Simulation summary

Ga₃Cu₄Ta₆ (Pnma)
functional: r²SCAN
volume: 14.9 Å³/atom

ZnGeAsP (Pmc2₁)
functional: HSE
volume: 21.4 Å³/atom

GaN₂H₆F₃ (C2/m)
functional: optB86b-vdW
volume: 8.3 Å³/atom

MgCaSi₂P₄ (C2)
functional: r2SCAN+rVV10
volume: 20.8 Å³/atom

sodium bismuthate(V) (Pm-3m)
functional: r²SCAN
volume: 14.1 Å³/atom
expt.: NaBiO3 (R-3): volume 14.30 Å³/atom (diffraction)

Cs₄N₆O₃C₃ (Pm)
functional: r2SCAN+rVV10
volume: 20.6 Å³/atom

LiNa₅O₂Se (P4/mmm)
functional: r²SCAN
volume: 19.0 Å³/atom

YH3 (Fm-3m)
functional: r²SCAN
volume: 8.6 Å³/atom
expt.: YH3 (P-3c1): volume 9.57 Å³/atom (diffraction)

PbTl₂Ca (I4/mmm)
functional: GGA-PBEsol
volume: 27.9 Å³/atom

CaSiP2 (P212121)
functional: r²SCAN
volume: 21.5 Å³/atom

Ta₂Te (P4/mmm)
functional: r2SCAN+D4
volume: 21.9 Å³/atom

KScPb (F-43m)
functional: r²SCAN
volume: 35.5 Å³/atom

Na2PtP (Cmcm)
functional: GGA-PBEsol
volume: 19.9 Å³/atom

Na2MgPb (P63/mmc)
functional: r2SCAN+rVV10
volume: 28.1 Å³/atom
expt.: volume 28.75 Å³/atom (293 K, diffraction)

thallium(I) pertechnetate (P2₁/c)
functional: r2SCAN+rVV10
volume: 16.8 Å³/atom

GaCoAc₂O₆ (Fm-3m)
functional: r2SCAN+U
volume: 11.9 Å³/atom